According to optB86b-vdW, Co3Au3Al2 (Fmmm) has a density of states within about 0.2 eV of the Fermi energy of 0.857 states/eV per atom, a spin polarization near EF of -72.47 % and a largest atomic spin magnetic moment of 1.150 μB.
At the r2SCAN meta-GGA level, PrBi2O4I (P4/mmm) shows a net magnetic moment μ of 0.2 μ_B/atom.
At the SevenNet-l3i5+D3(BJ) (machine-learned potential) level, H2O (Cmc21) shows a volume per atom of 10 A^3/atom. Experimentally, it has a volume of 10.72 Å³/atom (diffraction).
At the DFT (PBE) level, ScAl3O6 (P-3m1) (at 4 GPa) shows a calculated minimum direct band gap of 4.279 eV.
According to B3PW91, ZrSSe (P3m1) has a calculated energy band gap of 1.5 eV. Experiment gives ZrSSe (alloy, P-3m1) a band gap of 1.32 eV (optical absorption).
At the MS2 level, a 2D slab of SnZrSe2Te2 shows an electron work function of 5.6 eV.
At the revPBE level, Na6SbBi (P-6m2) (+1% uniaxial strain along [0001]) shows a volume per atom of 32 A^3/atom.
According to PBE+D3, ferroelectric NaNO2 (+1% uniaxial strain along [010]) has a volume per atom of 14 A^3/atom. In the lab, unstrained NaNO2 (Imm2) shows a volume of 13.92 Å³/atom (diffraction).